LiH3NI (P2_1, No. 4), neutral argon interstitial, 48-atom simulation cell by HSE06+D3(BJ) -> calculated maximum gap around the Fermi energy 5.113 eV, calculated occupied-unoccupied gap 5.113 eV
Ga5Al3Se4S4 (P3m1, No. 156), neutral sulfur monovacancy (site 2 of 4), 48-atom simulation cell by HLE16 -> calculated maximum gap around the Fermi energy 0.986 eV, calculated occupied-unoccupied gap 0.986 eV
PbCd3S4 (Pm, No. 6), arsenic substitutional on sulfur (next to 3 Cd), 1 out of 16 by HSE06 (remark: doubtful) -> calculated maximum gap around the Fermi energy 0.726 eV
SnHfSi2O7 (C2, No. 5), germanium substitutional on silicon, doped with 25% germanium by PBEsol (remark: doubtful: this method may have relaxed the cell to another structure than the given one) -> calculated maximum gap around the Fermi energy 2.980 eV, calculated occupied-unoccupied gap 2.980 eV
Cd2Zn5S6Se (R3m, No. 160), neutral selenium-on-zinc antisite (site 1 of 5), 42-atom simulation cell by PBEsol -> calculated maximum gap around the Fermi energy 0.799 eV, calculated occupied-unoccupied gap 0.799 eV
Ge7S2SeTe4 (Cm, No. 8) by HISS -> calculated maximum gap around the Fermi energy 0.391 eV, calculated occupied-unoccupied gap 0.391 eV
GaAl5PAs5 (R3) by HSE06 -> calculated maximum gap around the Fermi energy 2.263 eV, calculated occupied-unoccupied gap 2.263 eV
Rb6Ag6SbSe17 (C2) by SOGGA11 (remark: doubtful) -> calculated maximum gap around the Fermi energy 0.381 eV
ZnO2 (Pa-3), B substituting for Zn, 1 in 8 by r2SCAN+rVV10 (remark: doubtful) -> calculated maximum gap around the Fermi energy 1.555 eV [expt.: ZnO2 (Pa-3): band gap 4.5 eV (nanostructure, optical measurement)]
cubic CaSiO3 perovskite (Pm-3m) by HSE06 -> calculated maximum gap around the Fermi energy 5.758 eV, calculated occupied-unoccupied gap 5.758 eV
K3H2F (I4/mmm, No. 139) by BLYP -> calculated maximum gap around the Fermi energy 4.104 eV, calculated occupied-unoccupied gap 4.104 eV
beta-Al2TiO5 (Cmcm), Fe substituting for Ti, 1 in 6 by HSE06 -> calculated maximum gap around the Fermi energy 2.519 eV, calculated occupied-unoccupied gap 2.519 eV, M_tot per cell 4 μ_B, largest local spin magnetic moment μ_spin 3.339 μ_B